Computed values

When C3H20N4Te10 (space group Fmm2, No. 42) is calculated with HSE06+D3, the computed direct band gap is 1.144 eV.
We ran GFN1-xTB (tight binding) on Sn9Si7 (space group P3m1, No. 156) (+1.5% (0001) biaxial strain, out-of-plane dimension fixed) and found that its E_strain is 3.650 meV per atom and its average in-plane normal stress (+ tensile, − compressive) is 1.545 GPa.
We ran r²SCAN+D3(BJ) on CO2 (space group Pbcn, No. 60) (at p = 0.5 GPa) and found that its computed energy band gap is 7.27 eV.
We ran r2SCAN on TaNbN2 (space group Cm, No. 8) (at p = 12 GPa) and found that its density of electronic states g(E) within roughly 0.2 eV on either side of the Fermi level is 0.236 states/eV per atom.
We ran HSE06+D3 on CH4N2O (space group Pnma, No. 62) (at p = 4 GPa) (remark: doubtful: two programs disagree under rVV10) and found that its computed energy band gap is 6.67 eV.
When Mg2NiGaO6 (space group R3, No. 146) is calculated with GAM, the computed energy band gap is 0.00 eV.
We ran r2SCAN on Y2NiCu (space group P2_1/m, No. 11) and found that its formation energy per atom is -0.34 eV atom⁻¹.
When Ni2Cu5 (space group R-3m, No. 166) is calculated with PET-OMat-S (machine-learned potential), the bulk modulus is 158 GPa.
When β-CrPO4 (moments aligned ferromagnetically) is calculated with optB88-vdW (remark: doubtful: it includes the strain energy of another functional's geometry), the formation energy per atom is -2.20 eV atom⁻¹.
We ran PET-OMat-S (machine-learned potential) on Zr2MnIn (space group P4/mmm, No. 123) and found that its VRH shear modulus G is 34.61 GPa, its aggregate Young's modulus Y (VRH) is 93.51 GPa, its elastic modulus C11 is 199.7 GPa, its elastic modulus C12 is 64.05 GPa, its elastic modulus C13 is 74.61 GPa and its elastic modulus C33 is 130.6 GPa.
We ran HSEsol on BaMg2Ge2 (space group I4/mmm, No. 139) and found that its computed energy band gap is 0.00 eV.
We ran BEEF-vdW on MgHg4S2Se3 (space group R3m, No. 160) ((0001) biaxial strain, ε = -0.75%) and found that its volume is 29.0 Å^3/atom.
We ran HSE06 on Pb5CdSe3Te3 (space group P3m1, No. 156) ((11-20) biaxial strain, ε = -3%) and found that its volume is 29.9 Å^3/atom.
We ran HSE06 on MgCd3Se2Te2 (space group P3m1, No. 156) and found that its computed energy band gap is 1.36 eV.
When pyrochlore Bi2Sn2O7 (space group Fd-3m, No. 227) (+1% [110] uniaxial strain) is calculated with PBEsol, the median energy of optical transitions is 5.894 eV, the E_strain is 0.706 meV per atom and the stress along the uniaxial loading direction (positive for tension) is 1.894 GPa.
When Mg4La4Li3CdIn4 (space group P-43m, No. 215) is calculated with HSE06 (remark: without LO-TO splitting), the highest optical phonon frequency at Γ is 267 cm-1.
When KLuTe4 (space group P4/nbm, No. 125) is calculated with r²SCANh, the computed direct band gap is 1.610 eV.
When ReTi2S2Se4 (space group P3m1, No. 156) is calculated with rev-vdW-DF2, the density of electronic states g(E) within roughly 0.2 eV on either side of the Fermi level is 0.433 states/eV per atom.
We ran SevenNet-0+D3(BJ) (machine-learned potential) on ZrTiPt2Si2 (space group R3m, No. 160) and found that its formation energy per atom is -0.95 eV atom⁻¹.
We ran PBEsol on Hf6Co4Si3Ge3 (space group Amm2) and found that its volume is 15.2 Å^3/atom.
When ZrS3 (space group Cmcm, No. 63) (at p = 1.5 GPa) is calculated with HSE06+D3, the distance from zirconium to the furthest atom in its first coordination sphere is 2.687 Å and the volumetric change is -4.362 %.
We ran LAK on B1 YSe (+1.6% [001] uniaxial strain) and found that its volume is 25.1 Å^3/atom. As measured, unstrained YSe (Fm-3m) has a volume of 23.19 Å³/atom (diffraction).
When Al2S3 (space group Imm2, No. 44) is calculated with HSE06, the volume is 22.0 Å^3/atom.
We ran LDA on Nb3Pb2 (space group P4/mbm, No. 127) and found that its density of electronic states g(E) within roughly 0.2 eV on either side of the Fermi level is 0.776 states/eV per atom.
We ran r2SCAN on MnTiMoCo (space group P4mm) (remark: doubtful: it includes the strain energy of another functional's geometry) and found that its formation energy per atom is -0.13 eV atom⁻¹.
When C11H24Cl6Ga2Te2 (space group P-1, No. 2) is calculated with r²SCAN+D3(BJ)-ATM (remark: doubtful: the cell isn't fully relaxed), the volume is 13.1 Å^3/atom.
We ran LDA on Co2InGe (space group Fm-3m, No. 225) and found that its density of electronic states g(E) within roughly 0.2 eV on either side of the Fermi level is 0.552 states/eV per atom, its average Fermi velocity is 3.698 10⁵ m/s, its spin polarization ratio near the Fermi energy is 5.98 % and its largest atomic spin magnetic moment is 0.654 μ_B.
When SrNiF4 (space group Cmcm, No. 63) (cell parameters taken from SrHgF4) is calculated with HSE06, the net magnetization is 0.33 μ_B/atom.
When a sheet of Hf4ZrSe10 (+3% biaxial strain in its plane) is calculated with PBEsol, the E_vac − E_CBM is 4.99 eV.
When Sn5Zn2Se3Te4 (space group Imm2, No. 44) is calculated with WC, the density of electronic states g(E) within roughly 0.4 eV on either side of the Fermi level is 0.207 states/eV per atom.
When Nb2WGe2 (space group P4/mbm, No. 127) is calculated with PET-OMat-S (machine-learned potential) (remark: without LO-TO splitting), the highest optical phonon frequency at Γ is 285 cm-1.
When W3Co3Pt2 (space group Pmm2, No. 25) is calculated with EV93, the net magnetization is 0.59 μ_B/atom.